Benchmark for cubic Cu3B7O13I boracite

Volume. Calculations give 9.03 Å³/atom with r²SCAN+U and 9.03 Å³/atom with r2SCAN meta-GGA. Measurements give 9.05 Å³/atom (diffraction).

Density. Calculations give 4.61 g/cm³ with r²SCAN+U and 4.61 g/cm³ with r2SCAN meta-GGA. Measurements give 4.608 g/cm³ (cubic boracite, X-ray density, X-ray diffraction).